DFT results

Within MACE-MPA-0 (machine-learned potential), monoclinic scandium tantalate (ScTaO4) (#12) is found to have a volume per atom of 14.0 A^3/atom. trigonal MoCdInF6 (molybdenum cadmium indium fluoride) (#149) was studied in mBEEF, where its volume per atom equals 18.8 A^3/atom. trigonal Sn2PbSi (tin lead silicide) (#156) was studied in r2SCAN+SOC, where its volume per atom equals 32.4 A^3/atom. HgMg3SeTe3 (P3m1) was studied in r²SCAN, where its volume per atom equals 32.3 A^3/atom. tetragonal Ni3Ga intermetallic (#139) was studied in GGA-PBEsol, where its volume per atom equals 11.0 A^3/atom. Within r²SCAN, orthorhombic NbWV2Si4 (niobium tungsten vanadium silicide) (#25) is found to have a volume per atom of 14.2 A^3/atom. LiHg2AlSe4 (I-4) (+3% biaxial strain in the (110) plane) was studied in r²SCAN, where its volume per atom equals 27.0 A^3/atom. Within r²SCAN, L21 NbRu2Al (uniaxial strain ε = -1.6% along [001]) is found to have a volume per atom of 14.5 A^3/atom. Measurements on unstrained NbRu2Al (Fm-3m) find a volume of 14.43 Å³/atom (diffraction). Within PET-MAD-S 1.6 (machine-learned potential), cubic Ra2ZnSeO6 (#225) is found to have a volume per atom of 13.1 A^3/atom. trigonal Ru3P2 (ruthenium phosphide) (#164) was studied in optB86b-vdW, where its volume per atom equals 13.8 A^3/atom. Within MACE-MPA-0 (machine-learned potential), CsNbO3 (P4mm) is found to have a volume per atom of 19.3 A^3/atom. When CsNbO3 (P21/c) is measured, the volume is 18.67 Å³/atom (diffraction). rhombohedral Cu2InN (copper indium nitride) (#166) was studied in r2SCAN+SOC, where its volume per atom equals 13.5 A^3/atom. Within r²SCAN, hexagonal Ca3Zn intermetallic (#187) is found to have a volume per atom of 36.1 A^3/atom. C15 NbCo2 was studied in OFR2, where its volume per atom equals 12.2 A^3/atom. In experiments on it, the volume is 12.95 Å³/atom (diffraction). cubic TiNbMoCu intermetallic (#216) (+1% (001) biaxial strain) was studied in GGA-PBEsol, where its volume per atom equals 15.3 A^3/atom. Within GGA-PBEsol, hexagonal CaMg6Y intermetallic (#187) is found to have a volume per atom of 25.3 A^3/atom. Within r2SCAN+D4, Na3AsS4 (I-43m) is found to have a volume per atom of 21.3 A^3/atom. Within GGA-PBEsol, Fe3Rh4Ge (P4/mmm) (at 8 GPa) is found to have a volume per atom of 12.7 A^3/atom. cubic trinickel silicide (Ni3Si) (#221) was studied in r2SCAN+rVV10, where its volume per atom equals 10.3 A^3/atom. hexagonal HfNiP (hafnium nickel phosphide) (#187) (-2.4% (0001) biaxial strain) was studied in r2SCAN+SOC, where its volume per atom equals 13.9 A^3/atom. Within HSE03, rhombohedral Nb2Fe3Co intermetallic (#166) (remark: doubtful) is found to have a volume per atom of 14.3 A^3/atom. tetragonal BaAl2Zn2 intermetallic (#139) was studied in TM, where its volume per atom equals 21.4 A^3/atom. Within r2SCAN+D3(BJ), rhombohedral yttrium oxybromide (YOBr) (#166) is found to have a volume per atom of 20.8 A^3/atom. Within BLYP+D3(BJ), 3R-silver gallium oxide (uniaxial strain ε = -1.5% along [1-100]) is found to have a volume per atom of 12.4 A^3/atom. In experiments on unstrained AgGaO2 (Pna21), the volume is 13.59 Å³/atom (293 K, diffraction).